First-principles data

Ga4SnS7 (Pc)
functional: DFT (LDA)
ΔH_f: -0.7 eV atom⁻¹

Ag7PbP3S12 (P21/c)
functional: r2SCANh
ΔH_f: -0.3 eV atom⁻¹

Zr5Pb3 (P63/mcm)
functional: DFT-r2SCAN
ΔH_f: -0.4 eV atom⁻¹
experiment: formation enthalpy -404 kJ/mol (give or take 0.032, by direct synthesis calorimetry)

ilmenite cobalt titanium trioxide
functional: r2SCAN+D4
ΔH_f: -2.5 eV atom⁻¹
experiment: formation enthalpy -1207.5 kJ/mol (trigonal, 298 K)

Sr2Co2O5 (Ima2)
functional: revPBE
ΔH_f: -1.7 eV atom⁻¹

zinc antimonate (ZnSb2O6) (P42/mnm)
functional: DFT-PBEsol
ΔH_f: -1.5 eV atom⁻¹

calcium aluminum silicon nitride (CaAlSiN3) (Cc)
functional: BEEF-vdW
ΔH_f: -1.3 eV atom⁻¹

C14 Laves phase Fe2Nb (P63/mmc)
functional: DFT-r2SCAN
ΔH_f: 0.0 eV atom⁻¹
experiment: formation enthalpy -11.1 kcal/mol (298 K)

rhombohedral bismuth(III) iodide
functional: RPBE
remark: it relaxed far from the starting structure
ΔH_f: -0.5 eV atom⁻¹
experiment: formation enthalpy -150.6 kJ/mol (298.15 K, quoted from Cubicciotti)

C14 Mn2Sc (P63/mmc)
functional: r2SCANh
ΔH_f: -0.1 eV atom⁻¹

half-Heusler HfNiSn (F-43m)
functional: r2SCANh
ΔH_f: -0.7 eV atom⁻¹

CuV2S4 (Fd-3m)
functional: vdW-DF2
ΔH_f: -0.9 eV atom⁻¹